Simulation summary

Calculations on TiNi4GeO8 [F-43m] with HSE06 (remark: not the ground state) yield a calculated VBM–CBM gap of 3.68 eV.
With r2SCAN, we obtain for Al2GaSb3 [I-4m2] a calculated VBM–CBM gap of 1.05 eV.
As measured, InS (Pnnm) has a band gap of 1.9 eV (single crystal, 300 K, optical measurements). With PBE+D3(BJ), we obtain for indium(II) sulfide [P63/mmc] (starting prototype: wurtzite) a calculated VBM–CBM gap of 0.00 eV.
Calculations on sinoite (disilicon dinitride oxide) (biaxial ε∥ = +1%, (001) plane) with rSCAN yield a calculated VBM–CBM gap of 5.31 eV.